| crystal | space group | case | method | result | measured |
|---|---|---|---|---|---|
| lithium aluminum selenide (LiAlSe₂) | I4̄2d | - | GW (G₀W₀@r²SCAN) | computed lowest direct band-gap energy E_dir 4.586 eV | LiAlSe2 (Pna21): band gap 3.6 eV (powder, optical band gap) |
| CdSnGeZnO4 | Pm | - | hybrid DFT (HSE06) | computed lowest direct band-gap energy E_dir 2.109 eV | - |
| cesium barium hydride (Cs₂BaH₄) | I4/mmm | - | DFT (r2SCAN) | computed lowest direct band-gap energy E_dir 2.849 eV | - |
| Sc₃AsS₂Se₄ | Cm | - | HSE06+D3(BJ) | computed lowest direct band-gap energy E_dir 1.556 eV; direction-averaged hole mass mh (harmonic mean) 0.617 m_e | - |
| cesium gold chloride (Cs₂AuCl) | Cmcm | - | DD-r²SCANH | computed lowest direct band-gap energy E_dir 1.730 eV | - |
| GaAl₅PAs₅ | P3m1 | (0001) biaxial strain, ε = +2.4% | evGW0@r²SCAN | computed lowest direct band-gap energy E_dir 2.049 eV | - |
| mercury magnesium telluride (HgMg₃Te₄) | Amm2 | +1% [001] uniaxial strain | v2-sregTM | computed lowest direct band-gap energy E_dir 1.206 eV | - |
| magnesium zinc sulfide (Mg₂ZnS₃) | Cc | - | ωB97X | computed lowest direct band-gap energy E_dir 8.784 eV | - |